{"formula": "zinc-blende ZnS", "case": "+0.75% biaxial strain in the (110) plane", "xc": "Stillinger-Weber (force field)", "volume [Å³ per atom]": 19.9, "lab value": "unstrained ZnS (F-43m): volume = 19.84 Å³/atom (diffraction)"}
{"formula": "Mg2SiO4", "sg": "P-3m1", "xc": "PBE+D3", "remark": "doubtful: it includes the strain energy of another functional's geometry", "energy relative to the Pnma structure [meV/atom]": 62.19}
{"formula": "Li4NbAg3O8", "sg": "C2/m", "case": "on the lattice of Li4NbCu3O8", "xc": "HSE06", "calculated band gap [eV]": 0.00}
{"formula": "Pb₃Ta₂O₈", "sg": "C2", "xc": "r2SCAN", "remark": "doubtful: it includes the strain energy of another functional's geometry", "formation energy [eV per atom]": -2.22}
{"formula": "ThZn₂", "sg": "P6/mmm", "xc": "PBEsol", "density of states within about 0.2 eV of the Fermi level [states/eV per atom]": 0.969, "mean Fermi velocity [10⁵ m/s]": 3.641}
{"formula": "ordered In₂Hf₀.₅Zr₀.₅SiO₇", "sg": "Cm", "xc": "LDA", "mean distance from the In site to its 6 nearest neighbours [Å]": 2.183}
{"formula": "Sr₄Ni₇Sn₉", "sg": "P4̄m2", "xc": "PBE", "lattice constant a [Å]": 4.514, "lattice constant c [Å]": 21.64}
{"formula": "Fe3CoNi2", "sg": "C2/m", "case": "+2% uniaxial strain along [001], other dimensions held", "xc": "PBE", "density of states within about 0.2 eV of the Fermi level [states/eV per atom]": 0.908, "spin polarisation near the Fermi level [%]": -62.76, "largest spin moment on one atom [μB]": 2.653, "uniaxial stress, positive in tension [GPa]": 5.984}
{"formula": "MoS₂", "case": "free-standing 2D crystal", "xc": "PBE0@PBE", "electron affinity [eV]": 3.45}
{"formula": "Sn₄Si₃C", "sg": "Pm", "xc": "PET-OMAD-S (machine-learned potential)", "bulk modulus [GPa]": 59}
{"formula": "NbW₂MoSe₈", "sg": "Pmm2", "xc": "optB86b-vdW", "density of states within about 0.4 eV of the Fermi level [states/eV per atom]": 0.269}
{"formula": "LiAsBr4", "sg": "R-3m", "xc": "PBE+D3(BJ)", "lowest optical phonon at the zone centre (negative if imaginary) [cm⁻¹]": -50.06}
{"formula": "ordered Hf₀.₅Ti₀.₅GeO₄", "sg": "Pm", "xc": "PBEsol", "remark": "doubtful", "mean electron effective mass [electron masses]": 4.83}
{"formula": "GaN", "sg": "P6₃/mmc", "xc": "rVV10", "lattice constant a [Å]": 3.228, "lattice constant c [Å]": 7.088, "density [g/cm³]": 4.348, "mean distance to the nearest neighbour [Å]": 1.864, "shortest distance from N to its first shell of neighbours [Å]": 1.864, "longest distance from N to its first shell of neighbours [Å]": 1.864, "lab value": "GaN (wurtzite, P63mc): density = 6.095 g/cm³ (300 K)"}
{"formula": "ordered Hf₀.₅Zr₀.₅O₂", "sg": "P4̄m2", "case": "+1% biaxial strain in the (001) plane", "xc": "SevenNet-0+D3(BJ) (machine-learned potential)", "lowest optical phonon at the zone centre (negative if imaginary) [cm⁻¹]": 38.09}
{"formula": "wurtzite AlN", "sg": "P6₃mc", "xc": "PBE+D3(BJ)", "remark": "without LO-TO splitting", "highest zone-center phonon frequency [cm⁻¹]": 723, "lab value": "AlN (F-43m): highest zone-centre phonon = 646 cm⁻¹ (film, infrared spectroscopic ellipsometry)"}
{"formula": "Sr₂PtO₂S₂", "sg": "Imm2", "case": "+0.5% uniaxial strain along [001]", "xc": "MACE-MPA-0 (machine-learned potential)", "volume [Å³ per atom]": 19.8}
{"formula": "zinc-blende HfC", "xc": "r2SCAN+rVV10", "volume [Å³ per atom]": 15.8}
{"formula": "CoAg", "sg": "Cmmm", "xc": "PBEsol", "net magnetic moment [μB per atom]": 0.84}
{"formula": "GeHfO₄", "sg": "P6₃mc", "case": "P3m1 order with 100% unlike pairs", "xc": "r2SCAN", "volume [Å³ per atom]": 25.2, "lab value": "GeHfO4 (I41/a): volume = 10.34 Å³/atom (diffraction)"}
{"formula": "VRuSi", "sg": "F4̄3m", "xc": "PBEsol", "density of states within about 0.2 eV of the Fermi level [states/eV per atom]": 1.484, "mean Fermi velocity [10⁵ m/s]": 2.314, "shear modulus (Hill average) [GPa]": 38.60, "Young's modulus (Hill average) [GPa]": 108.8, "elastic constant C11 [GPa]": 237.7, "elastic constant C12 [GPa]": 179.8}
{"formula": "Hf₃Pt", "sg": "P6₃/mmc", "case": "at 2.5 GPa", "xc": "LDA (VWN)", "density of states within about 0.2 eV of the Fermi level [states/eV per atom]": 1.017}
{"formula": "WReSSe3", "sg": "P3m1", "xc": "PBE+D3(BJ)", "density of states within about 0.2 eV of the Fermi level [states/eV per atom]": 0.554, "spin polarisation near the Fermi level [%]": 16.71, "largest spin moment on one atom [μB]": 0.373}
{"formula": "WC-type MoP", "xc": "vdW-DF-cx", "formation energy [eV per atom]": -0.72}
{"formula": "NaY₂FeO₆", "sg": "R3̄", "case": "-1.5% uniaxial strain along [0001]", "xc": "mBJ", "hole mass (harmonic mean over directions) [m_e]": 1.124, "largest spin moment on one atom [μB]": 2.469}
{"formula": "SiCO₄", "sg": "C222₁", "case": "at 5 GPa", "xc": "r2SCAN+D4", "calculated band gap [eV]": 7.27}
{"formula": "CdAl2O4", "sg": "Imma", "xc": "SevenNet-l3i5 (machine-learned potential)", "elastic Debye temperature [K]": 585.1}
{"formula": "Li₂MnCl₄", "sg": "Fmmm", "xc": "PBEsol", "remark": "doubtful", "hole mass (harmonic mean over directions) [m_e]": 3.394}
{"formula": "Ba2PbHf3O9", "sg": "P4/mmm", "xc": "PBE", "remark": "doubtful", "hole mass (harmonic mean over directions) [m_e]": 1.711}
{"formula": "matlockite-type BaFBr", "sg": "P4/nmm", "case": "+1.2% uniaxial strain along [110]", "xc": "PBEsol", "remark": "without LO-TO splitting", "highest zone-center phonon frequency [cm⁻¹]": 261}
{"formula": "ordered Hf₀.₇₅Zr₀.₂₅O₂", "sg": "Amm2", "case": "+1.6% uniaxial strain along [100], other dimensions held", "xc": "r2SCAN+rVV10", "mean electron effective mass [electron masses]": 0.89}
{"formula": "α-cristobalite GeO₂", "xc": "PBE", "energy relative to the P6222 structure [meV/atom]": -59.17}